Calculated properties

Calculations on fcc Ir (under 4.5 GPa) with revTPSS yield an average DOS within approximately ±0.2 eV of the Fermi level of 0.895 states/eV per atom, a mean carrier speed at the Fermi energy of 8.007 10⁵ m/s, a Drude plasma energy ħω_p averaged over directions of 10.78 eV and a ρ × λ (directional average) of 3.679 10⁻¹⁶ Ω m². Experimentally, Ir (Fm-3m) has a product of resistivity and mean free path of 3.8 10⁻¹⁶ Ω m² (film, 295 K, by Fuchs' model, Fuchs-Sondheimer fit of resistivity against thickness). Calculations on a two-dimensional (2D) nanosheet of BiInTe3 with PW91 yield a workfunction of 4.8 eV. Calculations on MoNi (space group R-3m) with PET-OMat-S (machine-learned potential) yield an elastic stiffness constant C11 of 248.4 GPa, an elastic stiffness constant C12 of 232.6 GPa, an elastic stiffness constant C13 of 118.0 GPa, an elastic stiffness constant C33 of 363.2 GPa and an elastic stiffness constant C44 of 68.50 GPa. With DFT (LDA), we obtain for Sr2NbRuO6 (space group P4/mbm) a volume of 12 Å3/atom. With DFT-r2SCAN, we obtain for Bi2O2Se (space group I4/mmm) (remark: doubtful: it includes the strain energy of another functional's geometry) an E_f of -1.1 eV/atom. Experimentally, it has a formation enthalpy of -437.7 kJ/mol (298 K, temperature dependence of measured decomposition pressure). With PET-OMat-S (machine-learned potential), we obtain for TiMoN2 (space group P-6) (-0.8% biaxial strain in the (0001) plane) an energy relative to the unstrained structure of 2.411 meV per atom and a mean in-plane stress σ_∥ (positive = tensile) of -4.682 GPa. With DFT-PBE, we obtain for CSiO4 (space group Cmmm) a density of 3.488 g cm⁻³, an average nearest-neighbor distance of 1.619 Å, a unit cell dimension b of 6.636 Å, a cell length c of 2.394 Å and an avg. NN distance at the C site (6 neighbors) of 1.766 Å. Calculations on SnCdO2 (space group P4mm) with PBE+D3 yield a volume of 18 Å3/atom.